Simulation summary

| crystal | space group | method | energy of formation [eV/atom] | measured |
|---|---|---|---|---|
| 1T-HfTe2 | - | optB88-vdW | -0.83 | - |
| sodium aluminum germanide NaAlGe | P4/nmm | B3LYP | -0.31 | - |
| Na5Al3F14 | P4/mnc | r²SCAN+D4 | -3.54 | formation enthalpy -7580 kJ/mol (298 K, thermochemical tables) |
| 1T-FeI2 | - | DFT (PBEsol) | -0.03 | formation enthalpy -113 kJ/mol (298 K) |
| cubic Lu2O3 | - | r²SCAN+D4 | -3.91 | formation enthalpy -449 kcal/mol |
| cooperite (PtS) | - | rev-vdW-DF2 | -0.43 | formation enthalpy -81.6 kJ/mol (cooperite) |
| chromium germanide Cr5Ge3 | I4/mcm | HSEsol | -0.07 | - |
| zinc-blende AlAs | F-43m | PBE0 | -0.63 | formation enthalpy -27.8 kcal/mol (298 K) |
| B11 AgZr | - | r²SCAN+D3 | -0.12 | - |
| tantalum chloride TaCl3 | C2/m | r²SCAN+rVV10, corrected for spin-orbit coupling | -1.50 | TaCl3 (phase not stated): formation enthalpy -540 kJ/mol, or -1.4 eV/atom |
| CuNb3O8 | P21/c | DFT-LDA | -2.66 | - |
| α-AuTi | - | r²SCAN+rVV10 | -0.47 | - |